DFT results

Crystal  Symmetry  Case  expt.  Functional  Smallest direct energy gap from single-shot GW with r²SCAN orbitals and eigenvalues [eV]  ΔE_g (direct minus fundamental, G0W0 from r²SCAN) [eV]
As4 K2 Si1 Zn3  C222, No. 21  -  -  G0W0@r2SCAN  1.23  0.00
Al1 K1 Te2  I4/mcm, No. 140  -  -  G0W0@r2SCAN  3.20  0.06
orthorhombic MgSiN2  Pna21  -  MgSiN2 (Pna21): smallest direct gap = 6.35 eV (film, optical transmittance)  G0W0@r2SCAN  6.73  0.45
Ca5 Mg1 P4  P21/m, No. 11  start: r²SCAN  -  G0W0@r2SCAN  2.36  0.00
B10 C2 K1 Na1  P4/nmm, No. 129  -  -  G0W0@r2SCAN  2.33  0.08
Ga1 O3 Rh1  R3c, No. 161  start: r²SCAN  -  G0W0@r2SCAN  2.87  0.07
Cl4 Cs2 H2 Si1  I4/mmm, No. 139  start: r²SCAN  -  G0W0@r2SCAN  7.55  0.08
chalcopyrite silver gallium telluride  -  start: r²SCAN  band gap = 1.32 eV  G0W0@r2SCAN  1.41  0.00
O3 Ra1 Zr1  Pm-3m, No. 221  -  -  G0W0@r2SCAN  5.32  0.21
Sc(ClO2)3  R32  -  -  G0W0@r2SCAN  6.39  0.03
C1 N4 Th1 Zr1  R3m, No. 160  start: r²SCAN  -  G0W0@r2SCAN  2.71  0.00
Ca1 N2 Ti1  Pmmn, No. 59  start: r²SCAN  -  G0W0@r2SCAN  1.98  0.00
SbPSe3  R3m  start: r²SCAN  -  G0W0@r2SCAN  0.71  0.00
barium aluminum tantalate  Fm-3m, No. 225  -  -  G0W0@r2SCAN  5.71  0.00
rubidium tungstate  Fd-3m, No. 227  -  -  G0W0@r2SCAN  7.43  0.18
Ra2YNbO6  Fm-3m  -  -  G0W0@r2SCAN  4.88  0.03